DFT results

- ordered Si$_{0.25}$Ge$_{0.75}$Cl$_{2}$ [No. 6]: evGW@r2SCAN calculated E$_{gap}$ 4.11 eV
- SnAgScS$_{3}$ [No. 36]: PBEsol bulk modulus B 42 GPa
- GaInBAs$_{3}$ [No. 8]: HSE06 calculated E$_{gap}$ 0.86 eV
- AlInSc$_{2}$N$_{4}$ [No. 166], (0001)-plane biaxial strain: -0.75%: PET-OMAD-S (machine-learned potential) energy relative to the unstrained structure 1.765 meV atom⁻¹, average of the two in-plane principal stresses (tension taken as positive) -3.570 GPa
- Ni$_{2}$TaLaGe$_{2}$ [No. 164]: r²SCAN formation energy from the elements -0.63 eV/atom
- BiAgSrBa [No. 216], under 4 GPa: PBEsol+D3 lowest optical phonon frequency at Γ (imaginary shown as negative) 71.10 cm⁻¹
- wurtzite CdTe, uniaxial [0001] strain of +1%, laterally clamped: PBEsol lowest optical phonon frequency at Γ (imaginary shown as negative) 27.69 cm⁻¹
- GaPd$_{2}$Mg [No. 123]: HISS (remark: doubtful: it relaxed to a cell whose proportions differ from the given one's by over 8%) θ$_{D}$^el 292.3 K
- tetradymite-type Bi$_{2}$Se$_{2}$Te: r2SCAN+D3(BJ) a 4.234 angstrom, c 29.79 angstrom, crystal density 7.578 g/cc, mean distance to the closest neighbouring atom 2.942 angstrom, shortest distance between bismuth and a neighbouring atom 2.870 angstrom; vs expt.: a = 4.183, c = 29.12 Å (skippenite), density 7.94 g/cm³ (tetradymite structure, from X-ray cell)
- Zr4PdLi [P4/mmm]: HSE06 volume 20.7 A^3/atom
- ordered Cu$_{3}$In$_{0.5}$Al$_{0.5}$ [No. 187]: PET-OMAD-S (machine-learned potential) lowest optical phonon frequency at Γ (imaginary shown as negative) 88.10 cm⁻¹
- SnIn$_{2}$MgAs$_{4}$ [No. 121]: r²SCAN lowest optical phonon frequency at Γ (imaginary shown as negative) 60.79 cm⁻¹
- Ta2Cu [P21/m]: PBEsol DOS near E$_{F}$ (about ±0.2 eV) 0.938 states/eV per atom, arithmetic mean of the Voigt and Reuss shear moduli 52.87 GPa, aggregate Young's modulus Y (VRH) 145.3 GPa, Poisson's ratio (Voigt–Reuss–Hill average) 0.375, longitudinal acoustic velocity (polycrystalline average) 4.182 km/s, isotropic aggregate V$_{S}$ 1.873 km/s
- PbLiN [No. 186]: vdW-DF3-opt1 volume 16.6 A^3/atom
- GaAl$_{3}$In$_{3}$SbAs$_{6}$ [No. 8]: PBEsol arithmetic mean of the Voigt and Reuss shear moduli 31.91 GPa, aggregate Young's modulus Y (VRH) 81.50 GPa, largest normal-mode wavenumber at the simulation cell's Brillouin-zone center 343.6 cm⁻¹, mixing energy relative to In$_{3}$Ga$_{4}$SbAs$_{6}$ and In$_{3}$Al$_{4}$SbAs$_{6}$ in the Cm structure -2.458 meV atom⁻¹, Poisson's ratio (Voigt–Reuss–Hill average) 0.277, Vickers hardness (empirical model) 4.818 GPa
- Pd$_{3}$Pt$_{5}$ [No. 166]: PBEsol single-crystal elastic constant C33 371.5 GPa, single-crystal elastic constant C44 56.96 GPa, Poisson's ratio (Voigt–Reuss–Hill average) 0.376, longitudinal acoustic velocity (polycrystalline average) 4.404 km/s, isotropic aggregate V$_{S}$ 1.962 km/s, θ$_{D}$^el 268.4 K
- ZrMoS2Te2 [P-6m2]: LDA (VWN) DOS near E$_{F}$ (about ±0.2 eV) 0.620 states/eV per atom, largest local magnetic moment (spin contribution) 0.000 μB
- CaNaAt$_{3}$ [No. 194], under 3 GPa: HSE06 calculated E$_{gap}$ 2.30 eV
- RbBrF [No. 139]: HISS volume 27.0 A^3/atom
- CsN$_{3}$ [No. 166]: LDA θ$_{D}$^el 104.4 K
- Al$_{3}$Ni$_{2}$IrY$_{3}$ [No. 189]: r²SCAN DOS near E$_{F}$ (about ±0.2 eV) 0.719 states/eV per atom
- Al$_{2}$SrO$_{4}$ [No. 62], under 5 GPa: PBEsol (remark: without LO-TO splitting) highest Γ-point phonon frequency 766 cm⁻¹
- ThNa$_{2}$Br$_{2}$I$_{4}$ [No. 12]: r²SCAN (remark: without LO-TO splitting) highest Γ-point phonon frequency 180 cm⁻¹
- hexagonal CoMnGe, (10-10)-plane biaxial strain: +2.4%: PBEsol+DMFT long-time d-shell moment in the paramagnet (maximum over sites) 3.256 μB, largest unscreened (instantaneous) d-shell local moment 3.469 μB
- NaCl-type SrO, uniaxial [111] strain of -2.4%, laterally clamped: r2SCAN+D4 calculated E$_{gap}$ 3.75 eV; vs expt.: unstrained SrO (Fm-3m): band gap 5.7 eV
- Al$_{2}$Se$_{2}$Te [No. 109], uniaxial [100] strain of -4.5%: HSE06 calculated E$_{gap}$ 3.13 eV
- KAuSe2 [P4/mbm]: BEEF-vdW volume 29.7 A^3/atom; vs expt.: volume 27.16 Å³/atom (diffraction)
- NiCo$_{2}$YB [No. 123], in the unit cell of YRh$_{2}$NiB: HSE06 (remark: doubtful) lowest optical phonon frequency at Γ (imaginary shown as negative) 56.42 cm⁻¹
- PtRuW$_{2}$ [No. 47]: PBEsol (remark: without LO-TO splitting) highest Γ-point phonon frequency 225 cm⁻¹
- vacancy-ordered double perovskite HfCs$_{2}$Br$_{6}$: optB88-vdW calculated direct band gap 3.220 eV
- SnCu$_{4}$SiS$_{6}$ [No. 8]: optB86b-vdW formation energy from the elements -0.48 eV/atom
- PtPd$_{2}$Sc$_{3}$ [No. 123]: MACE-MPA-0 (machine-learned potential) bulk modulus B 110 GPa